Computed values

Task: estimate the DFT-PBE result for PdNi intermetallic (space group Pmmn) (AFM, alternating (010) planes).
Answer: average volume per atom 13.3 A^3/atom

Task: estimate the DFT-PBE result for AgBSi (space group P6_3/mmc) (at 2.5 gigapascals).
Answer: average volume per atom 14.1 A^3/atom

Q: What does MACE-MPA-0 (machine-learned potential) give for CdSiN2 (space group R3m) (at 8 gigapascals)?
A: The average volume per atom is 11.9 A^3/atom.

Task: estimate the PET-OMat-S (machine-learned potential) result for Ca6N2SbAs (space group Fm-3m) (+1.2% biaxial strain in the (110) plane).
Answer: average volume per atom 22.9 A^3/atom

Task: estimate the PET-OMat-S (machine-learned potential) result for BiSi2NbO8 (space group I-4m2) (+0.75% uniaxial strain along [001]).
Answer: average volume per atom 12.0 A^3/atom

Q: What does PET-OMAD-S (machine-learned potential) give for hafnium titanium oxide (HfTi3O8) (space group Cm) ((100) plane strained biaxially by +2%)?
A: The average volume per atom is 12.6 A^3/atom.

Q: What does GFN1-xTB (tight binding) give for α-Ga2O3 (space group R-3c) ([0001] axis strained uniaxially by -1%)?
A: The average volume per atom is 10.4 A^3/atom.
As measured, unstrained Ga2O3 (C2/m) has a volume of 10.44 Å³/atom (273 K, diffraction).

Task: estimate the DFT-PBE result for barium magnesium hafnium antimonide (Ba3Mg2Hf3Sb10) (space group Amm2).
Answer: average volume per atom 28.3 A^3/atom